First-principles data

According to HSE, ScTi2B6 (P6/mmm, hexagonal) has a density of states within about 0.4 eV of the Fermi level of 0.158 states/eV per atom, a shear modulus (Hill average) of 263.8 GPa, a Young's modulus (Hill average) of 583.2 GPa, an elastic constant C11 of 660.4 GPa, an elastic constant C12 of 51.02 GPa and an elastic constant C13 of 88.16 GPa.

At the HSEsol level, Ta7NbC4 (Pm, monoclinic) shows a density of states within about 0.4 eV of the Fermi level of 0.172 states/eV per atom.

At the r²SCAN level, TaSn2 (Fddd, orthorhombic) shows a density of states within about 0.4 eV of the Fermi level of 0.474 states/eV per atom, a shear modulus (Hill average) of 54.32 GPa, a Young's modulus (Hill average) of 140.2 GPa, a Poisson's ratio (Hill average) of 0.291, a longitudinal speed of sound in a polycrystal of 4.215 km/s and a transverse speed of sound in a polycrystal of 2.290 km/s.

At the GFN1-xTB (tight binding) level, VW3Se8 (Pmm2, orthorhombic) shows a density of states within about 0.4 eV of the Fermi level of 0.421 states/eV per atom.

According to HSE, PuB6 (P4/mmm, tetragonal) has a density of states within about 0.4 eV of the Fermi level of 0.156 states/eV per atom and a largest spin moment on one atom of 5.201 μB.

At the BEEF-vdW level, Ta5W3N6 (C2/m, monoclinic) shows a density of states within about 0.4 eV of the Fermi level of 0.408 states/eV per atom.

At the GGA-PBEsol level, Cu2HgSnSe2Te2 (P1, triclinic) shows a density of states within about 0.4 eV of the Fermi level of 0.164 states/eV per atom.

At the r²SCAN level, AlIn (Amm2, orthorhombic) shows a density of states within about 0.4 eV of the Fermi level of 0.443 states/eV per atom.

According to rev-vdW-DF2, Sc7P3 (P63mc) has a density of states within about 0.4 eV of the Fermi level of 1.007 states/eV per atom.

At the r²SCAN level, MgSnS2 (Pmmm) shows a density of states within about 0.4 eV of the Fermi level of 0.053 states/eV per atom.

According to r2SCAN+rVV10, PtSe2O6F2 (P-3) (on the lattice of PtS2O6F2) has a density of states within about 0.4 eV of the Fermi level of 0.371 states/eV per atom.

At the SOGGA level, Ti2Ta2CoAl7 (Imm2, orthorhombic) (-1% biaxial strain in the (001) plane) shows a density of states within about 0.4 eV of the Fermi level of 0.586 states/eV per atom, a spin polarisation near the Fermi level of -2.13 % and a largest spin moment on one atom of 0.474 μB.

According to GGA-PBEsol, Ag3BiSe4 (Pmm2, orthorhombic) has a density of states within about 0.4 eV of the Fermi level of 0.638 states/eV per atom and an energy relative to the I-42m order of 33.87 meV/atom.

According to r²SCAN, Sr2PdPt5Al4 (Cmmm, orthorhombic) (remark: doubtful) has a density of states within about 0.4 eV of the Fermi level of 0.248 states/eV per atom.

At the HSE level, Sc2In3YSb6 (P3m1, trigonal) shows a density of states within about 0.4 eV of the Fermi level of 0.323 states/eV per atom.

At the r²SCAN level, Ta6Pt7 (R-3m, rhombohedral) shows a density of states within about 0.4 eV of the Fermi level of 0.742 states/eV per atom, a shear modulus (Hill average) of 80.09 GPa, a Young's modulus (Hill average) of 218.1 GPa, an elastic constant C11 of 467.9 GPa, an elastic constant C12 of 191.9 GPa and an elastic constant C13 of 145.9 GPa.

At the GGA-PBEsol level, spinel MgV2O4 (remark: not the ground state) shows a density of states within about 0.4 eV of the Fermi level of 0.649 states/eV per atom, a spin polarisation near the Fermi level of 72.52 % and a largest spin moment on one atom of 1.699 μB. In the lab, it shows an ordered moment of 0.47 μB (for V, the component along c, at a low temperature, by neutron diffraction, on a single crystal).

At the HSE level, Rh3Ni3Ru2Al8 (P4/mmm, tetragonal) (P4/mmm order with 83% unlike pairs) shows a density of states within about 0.4 eV of the Fermi level of 0.271 states/eV per atom.

At the v2-sregTM level, Co3Al2Se6 (R3) (spins parallel) shows a density of states within about 0.4 eV of the Fermi level of 0.455 states/eV per atom, a spin polarisation near the Fermi level of -0.85 % and a largest spin moment on one atom of 1.799 μB.

At the optB86b-vdW level, Au8Mg3 (C2/m, monoclinic) shows a density of states within about 0.4 eV of the Fermi level of 0.269 states/eV per atom.

According to GGA-PBEsol, Sr3MnFeO7 (I4mm, tetragonal) has a density of states within about 0.4 eV of the Fermi level of 0.237 states/eV per atom, a spin polarisation near the Fermi level of -29.06 % and a largest spin moment on one atom of 2.638 μB.

According to WC, WIr2Co (I4/mmm, tetragonal) (spins up-up-down-down) has a density of states within about 0.4 eV of the Fermi level of 0.915 states/eV per atom, a largest spin moment on one atom of 0.989 μB and an energy relative to the parallel start of 14.51 meV per Co atom.

At the r2SCAN+rVV10 level, Ge3Sn8C (P3m1, trigonal) shows a density of states within about 0.4 eV of the Fermi level of 0.146 states/eV per atom.

At the HSE level, HfZrTaNbSn2 (Ama2, orthorhombic) shows a density of states within about 0.4 eV of the Fermi level of 0.418 states/eV per atom.